Calculated properties

In experiments on EuCl2 (Pnma), the formation enthalpy is -195.8 kcal/mol (298 K, solution calorimetry). When EuCl2 (Pnma) is calculated with r2SCAN meta-GGA, the ΔE_f is -2.8 eV atom⁻¹. When ZnBe4O5 (No. 119) is calculated with r2SCAN meta-GGA, the ΔE_f is -2.6 eV atom⁻¹. We ran DFT (PBE) on LuYCl6 (No. 5) and found that its density ρ is 2.81 g/cm^3, its energy above the lowest-energy combination of other phases is 0 meV per atom and its E_coh is 4.44 eV atom⁻¹. We ran r²SCAN+rVV10 on LuBiCl6 (No. 148) and found that its density ρ is 4.56 g/cm^3, its energy above the lowest-energy combination of other phases is 17 meV per atom and its E_coh is 3.78 eV atom⁻¹. We ran r2SCAN meta-GGA on ScOs3B2 (No. 191) and found that its net magnetization is 0.0 μ_B/atom. When Y3NCl6 (P-1) is calculated with r²SCAN+rVV10, the volume per atom is 24 Å³/atom. We ran HSE06 hybrid DFT on CaCu2MgN2 (P-4m2) and found that its calculated minimum direct energy gap is 2.00 eV. We ran r²SCAN+rVV10 on LiTlCl2 (No. 186) and found that its net magnetization is 0.0 μ_B/atom. When K2PbCl6 (P21/c) is calculated with r2SCAN meta-GGA, the electronic part of the relative permittivity at the r²SCAN level is 2.88. We ran DFT (PBE) on CsCr2Cl6 (No. 227) and found that its net magnetization is 0.8 μ_B/atom. Measurements on FeO (R-3m) find a volume of 10.05 Å³/atom (10 K, diffraction). When FeO (P42/mmc) is calculated with r²SCANh, the volume per atom is 12 Å³/atom. When chalcopyrite InGaP2 is calculated with r²SCAN+rVV10, the volume per atom is 23 Å³/atom. When defect antifluorite Li6CoO4 is calculated with r2SCAN meta-GGA (remark: the magnetic order is undecided), the highest magnetic moment on any atom is 2.39 μ_B and the saturation magnetization is 0.36 T. We ran DFT (PBE) on Li2PdAl (No. 216) and found that its ΔE_f is -0.5 eV atom⁻¹. We ran r²SCAN+rVV10 on Cr3TeI7 (P3m1) and found that its volume per atom is 32 Å³/atom. We ran DFT (PBE) on LaTi2Si2 (No. 139) and found that its calculated band gap is 0.0 eV. We ran r²SCAN+rVV10 on RbYSe2 (No. 166) and found that its volume per atom is 30 Å³/atom. When Na2CaCdSb2 (No. 26) is calculated with HSE06 hybrid DFT, the calculated band gap is 0.9 eV. When Tl3MoCl5 (No. 39) is calculated with r²SCAN+U+rVV10, the energy above the lowest-energy combination of other phases is 74 meV per atom. We ran r²SCAN+rVV10 on LiAgPdI6 (P312) and found that its ΔE_f is -0.4 eV atom⁻¹. We ran r²SCAN+U on Mn2CrO6 (P42/mnm) and found that its calculated band gap is 0.9 eV. As measured, Ba2FeWO6 (Fm-3m) has a volume of 13.46 Å³/atom (diffraction). We ran r2SCAN meta-GGA on Ba2FeWO6 (No. 225) and found that its volume per atom is 13 Å³/atom. We ran r2SCAN meta-GGA on RbAg3S2 (P-3m1) and found that its density ρ is 4.52 g/cm^3, its energy above the lowest-energy combination of other phases is 3 meV per atom and its E_coh is 3.04 eV atom⁻¹. When GdPd7Be (No. 216) is calculated with r2SCAN meta-GGA (remark: the magnetic order is undecided), the highest magnetic moment on any atom is 7.01 μ_B, the saturation magnetization is 0.59 T, the Fermi-level spin polarization magnitude is 11 % and the E(lowest non-FM order) − E(FM) is 1 meV per magnetic atom. When TiTa2V6 (No. 141) is calculated with DFT (PBE), the volume per atom is 15 Å³/atom. When RbSr2Tl (No. 225) is calculated with HSE06 hybrid DFT, the calculated minimum direct energy gap is 0.14 eV. When GdO(OH) (No. 31) (compare: structure) is calculated with RPBE against the same structure, the relative energy ΔE_RPBE with respect to the trial's reported lower-energy structure is 36 meV per atom. When Ba2Mg3CdAs4 (No. 21) is calculated with r²SCAN+rVV10, the ΔE_f is -1.0 eV atom⁻¹. When Hg2TeI2 (Cc) is calculated with HSE06 hybrid DFT, the ΔE_f is -0.4 eV atom⁻¹. When Li2RuO3 (C2/m) is calculated with r2SCAN meta-GGA, the volume per atom is 9 Å³/atom. When LaNi2P2 (No. 139) is calculated with r2SCAN meta-GGA, the net magnetization is 0.0 μ_B/atom. When Tl2CrO4 (No. 12) is calculated with DFT (PBE), the net magnetization is 0.0 μ_B/atom.